Simulation summary

At the AM05 level, the (001) facet of open-framework Si (Si24) (6.4 Å film with H-terminated surfaces) shows an electron affinity of 3.72 eV. At the HSE06@PBE level, a (10-10) film of GaN (gallium nitride) (around 14 angstroms thick, outermost gallium swapped out for aluminum) shows an electron affinity of 3.30 eV. According to r2SCAN meta-GGA, a neutral Te vacancy (V_Te) (site 2 of 3) in a sheet of ordered Bi2Se0.5Te2.5 (periodic cell with 20 atoms) (remark: doubtful) has an electron affinity of 4.39 eV. At the DFT (PBE) level, the rhombohedral Al4C3 (10-11) surface [R-3m, no. 166] (d_slab = 14.4 Å) shows an electron affinity of 2.90 eV. According to HSE06@PBE, a sheet of ordered Sn0.5Ge0.5Se [Pmc21, no. 26] (layer count 3) (remark: doubtful) has an electron affinity of 3.13 eV. According to DFT (PBE), the (11-20) surface of alpha-LiAlO2 [R-3m] (7.0 Å film) has an electron affinity of 2.41 eV. According to HSE06@PBE, the (110) surface of MgTe [F-43m] (6.9 Å film) has an electron affinity of 3.11 eV. According to RPBE, the wurtzite AsIn (10-10) surface [P63mc, no. 186] (d_slab = 3.8 Å) has an electron affinity of 3.37 eV. In the lab, AsIn (F-43m) shows an electron affinity of 4.9 eV. At the DFT (PBEsol) level, the (010) surface of Ge2SiN4 [P21/m] (4.5 Å film) shows an electron affinity of 5.53 eV. At the WC level, the (010) facet of InGa2P3 (indium gallium phosphide) [Imm2, no. 44] (d_slab = 17.7 Å) shows an electron affinity of 4.47 eV. At the HSE06@PBE level, the (11-20) surface of Al2GaP2As [P3m1] (7.8 Å film) shows an electron affinity of 4.01 eV. At the RPBE level, the CdSSe4Zn4 (100) surface [Imm2, no. 44] (d_slab = 4.0 Å) shows an electron affinity of 2.98 eV. At the DFT-LDA level, the laurionite-type BrHOPb (100) surface (d_slab = 10.9 Å) (remark: doubtful: the cell isn't fully relaxed) shows an electron affinity of 4.12 eV. At the DFT-LDA level, the C2SiTi (10-10) surface [P63mc, no. 186] (d_slab = 11.2 Å) shows an electron affinity of 4.58 eV. At the HSE06 hybrid DFT level, a neutral W vacancy (V_W) (next to 5 S and 1 Se) in a sheet of S5SeW3 (periodic cell with 27 atoms) (remark: doubtful) shows an electron affinity of 5.11 eV. According to PBE+D3(BJ), the AgBi2BrS3 (010) surface [P21/m, no. 11] (d_slab = 4.0 Å) has an electron affinity of 4.02 eV.